At the HSE level, MgHgZnTe3 (Cm) shows a theoretical band gap of 1.61 eV.
At the BEEF-vdW level, a (110) surface slab of MnPt2Al (~12 Å thick) (remark: not the ground state) shows a net moment of 1.06 μB/atom.
At the r²SCAN level, SrLaAs2O8 (I-4) shows a lattice constant a of 5.219 Å and a lattice constant c of 11.98 Å.
According to rVV10+U, Cu2MnSiSe4 (Pmn2_1) has a largest spin moment on one atom of 4.514 μB.
According to MS0, SrZnCl4 (I4_1/a) has a theoretical band gap of 5.31 eV.
According to HSE, BaZrIr (P4/nmm) has a theoretical band gap of 0.00 eV.
At the GGA-PBEsol level, an YbAu3(001) slab (Pmmn) (film thickness 15.6 Å) shows a mean distance to the nearest neighbour of 2.893 Å, a distance between the film's outermost nuclei of 13.89 Å and a shortest distance between two atoms of 2.811 Å.
At the r²SCAN+D4 level, a MgHg2Zn2Se5(100) slab (I-4m2) (film thickness 8.3 Å) shows a surface energy of 0.41 J/m2.
At the HISS level, the (100) surface of Ru3Co3Ni2Al4 (P2/m) (12.1 Å film) shows a net moment of 0.81 μB/atom.
At the HSE level, the point defect Nb_Te (site 2 of 2) in Ag2Te2O7 (Imma) (site fraction 1/8) shows a density of states within about 0.4 eV of the Fermi level of 0.163 states/eV per atom.
According to HSE, the (100) surface of BaZnOS (Pca21) (9.4 Å film) has a theoretical band gap of 3.24 eV. Experiment gives bulk BaZnOS (Cmcm) a band gap of 3.9 eV (powder, diffuse reflectance).
According to r²SCAN, a neutral N vacancy (site 2 of 3) in In5AlN3As3 (Cm) (36-atom cell) has a largest shift of a host atom of 0.271 Å.
At the r²SCAN level, the (10-10) surface of CaAg2In (P63/mmc) (12.3 Å film) shows a density of states within about 0.2 eV of the Fermi level of 0.447 states/eV per atom.
According to r²SCAN, Mg4Al2Ta2SeN7 (P1) (distant pair) has an interaction energy of the pair (negative for attraction) of -0.800 eV.
According to r²SCAN, V6TeSe (Pm-3) has a transverse speed of sound in a polycrystal of 3.733 km/s and an elastic Debye temperature of 514.8 K.
According to SevenNet-l3i5 (machine-learned potential), La2OS2 (Cmc2_1) has a bulk modulus of 71 GPa.